DFT results

1. beta-dibarium titanate, Lu_Ti, sublattice concentration 1/4: PBEsol+U total spin magnetic moment of the cell 0.999 μ_B, largest local magnetic moment (spin contribution) 0.418 μ_B
2. MgCa2S3 [P-3m1, no. 164]: PBEsol+D3(BJ) directional harmonic mean hole mass ⟨1/mh*⟩⁻¹ 0.512 m0
3. TaNb2N3 [P-3m1], neutral N vacancy (site 2 of 4), 48-atom cell: r²SCAN+SOC density of states within about 0.4 eV of the Fermi energy 0.219 states/eV per atom
4. NiAgCu2 [R-3m]: r2SCAN meta-GGA (remark: without LO-TO splitting) highest optical phonon frequency at Γ 271 1/cm
5. GaCo3N [R-3m, no. 166]: r2SCAN meta-GGA density of states within about 0.4 eV of the Fermi energy 0.413 states/eV per atom, spin polarization ratio near the Fermi energy -45.75 %, largest local magnetic moment (spin contribution) 1.086 μ_B
6. AlAu4Y5 [P4/mmm, no. 123], (101) facet, 13.9 Å slab: r²SCAN+SOC (remark: doubtful: it includes the strain energy of another functional's geometry) E_surf 1.40 J m-2
7. ordered InP0.5As0.5 [P4/mmm, no. 123], Se_As, sublattice concentration 1/8: DFT-LDA density of states within about 0.4 eV of the Fermi energy 0.510 states/eV per atom
8. AuRh2Mg8 [C2/m, no. 12]: DFT (PBEsol) lowest optical phonon frequency at Γ (imaginary shown as negative) 52.37 1/cm
9. ilmenite-type ZnSnO3 [R-3], (11-20) surface, 8.0 Å film: HSE06 hybrid DFT electron affinity χ 4.94 eV
10. Cr4La2SiGe3C2 [I4mm, no. 107]: MACE-MPA-0 (machine-learned potential) volume 15.3 Å^3/atom
11. AsP3, Pb substituting for As in a sheet, 1 in 12: PBEsol+D3(BJ) (remark: doubtful) vacuum work function 5.23 eV
12. L12 Pt3Co, Pd_Pt, sublattice concentration 1/24: r2SCAN meta-GGA density of states within about 0.4 eV of the Fermi energy 0.793 states/eV per atom, spin polarization ratio near the Fermi energy -18.52 %, total spin magnetic moment of the cell 23.47 μ_B, largest local magnetic moment (spin contribution) 2.278 μ_B
13. Ca2H3Br [P-3m1], (11-20) surface, 11.6 Å film: HSE06 hybrid DFT ionization potential (IP) 3.87 eV
14. YB6 (yttrium hexaboride) [Pm-3m, no. 221], Cl_B, sublattice concentration 1/24: vdW-DF3-opt1 density of states within about 0.4 eV of the Fermi energy 0.142 states/eV per atom
15. IrFe7 [P4/mmm, no. 123], In_Ir, sublattice concentration 1/4: DFT (PBEsol) density of states within about 0.4 eV of the Fermi energy 0.893 states/eV per atom, spin polarization ratio near the Fermi energy 16.11 %, total spin magnetic moment of the cell 67.3 μ_B, largest local magnetic moment (spin contribution) 2.477 μ_B
16. ScZrRuIr [F-43m]: r2SCAN meta-GGA formation energy from the elements -0.94 eV atom⁻¹
17. ordered In0.625Ga0.375Se [Pm, no. 6], S_Se (site 8 of 8), sublattice concentration 1/16: HSE06+D3(BJ) computed largest gap near EF 1.255 eV, computed energy separation between the highest filled and lowest empty states 1.255 eV
18. AlNiPt2Co2, thin (010)-oriented layer, ca. 7 Å thick, in the ordered crystal's own setting: DFT (PBEsol) computed energy band gap 0.00 eV
19. WTa [P-1, no. 2], neutral N_i, 32 atoms per supercell: vdW-DF density of states within about 0.4 eV of the Fermi energy 0.582 states/eV per atom
20. Ag5Au [P4/mmm, no. 123], (110) facet, 4.1 Å slab: HISS density of states within about 0.2 eV of the Fermi energy 0.200 states/eV per atom
21. ZnIrZr2 [P2_1/m, no. 11]: DFT (PBEsol) formation energy from the elements -0.62 eV atom⁻¹
22. V6MgP4 [P-6m2, no. 187], Sb_P (6-fold site), sublattice concentration 1/12: r2SCAN meta-GGA density of states within about 0.4 eV of the Fermi energy 0.770 states/eV per atom
23. ordered PbSe0.75Te0.25 [P4/mmm, no. 123], (110) facet, 15.5 Å slab: r2SCAN meta-GGA electron affinity χ 3.81 eV
24. Mg2SeI2, 2D form: vdW-DF3-opt1 electron affinity χ 3.74 eV
25. MnTiO4 [P2/c, no. 13], (001) facet, 9.7 Å slab: HSE06 hybrid DFT (remark: not the ground state) largest local magnetic moment (spin contribution) 2.692 μ_B
26. Na3TaS4 (sodium tetrathiotantalate) [I-42m, no. 121], (100) facet, 9.2 Å slab: HISS electron affinity χ 3.54 eV
27. ordered In0.6Al0.4P [C2, no. 5], Ga_In (site 1 of 2), 11.1% Ga substitution: HSE06 hybrid DFT computed largest gap near EF 2.373 eV, computed energy separation between the highest filled and lowest empty states 2.373 eV [experiment: In0.6Al0.4P (alloy, P63mc): band gap 2.23 eV (nanostructure, 300 K, photoluminescence)]
28. ZrSiS (zirconium silicon sulfide) [P4/nmm, no. 129], Zn_Si, sublattice concentration 1/8: WC (remark: doubtful: it includes the strain energy of another functional's geometry) ΔE_sub 0.80 eV
29. Ti2Sn3SSe9 [P1], Bi substituting for Se (site 6 of 9), 1 in 18: rVV10 (remark: doubtful: a label or description may not fit the structure that was computed) average nearest-neighbor distance at the 3-coordinate dopant site 2.823 Å
30. Cu2Nb, thin (110)-oriented layer, parent-cubic {100} orientation, with a thickness of about 10 Å: r2SCAN meta-GGA density of states within about 0.2 eV of the Fermi energy 0.697 states/eV per atom
31. Sc4PdIn3 [P4/mmm], (110) surface, 11.6 Å film: HSE06 hybrid DFT vacuum work function 3.80 eV
32. YSc4AlN6 [Pm], Hf substituting for Sc (site 4 of 4), 1 in 16: r2SCAN meta-GGA (remark: doubtful: the cells may differ in a second way, such as a distortion that only some of them made, so their differences needn't come from the stated change) ΔE_sub -0.32 eV